Calculated properties

We ran AM05 on LiSr2AgO4 (P4/mmm) (+1.5% uniaxial strain along [001]) and found that its mean atomic volume is 14.1 Å3/atom.

We ran vdW-DF2 on Cd2Hg2ZnSe5 (Cm) and found that its mean atomic volume is 31.5 Å3/atom.

When CaHN (I4mm) is calculated with PBEsol+D3, the mean atomic volume is 11.2 Å3/atom.

Experiment gives Ti2Sn (P63/mmc) a volume of 17.81 Å³/atom (diffraction). When Ti2Sn (P6_3/mmc) is calculated with r²SCAN, the mean atomic volume is 18.1 Å3/atom.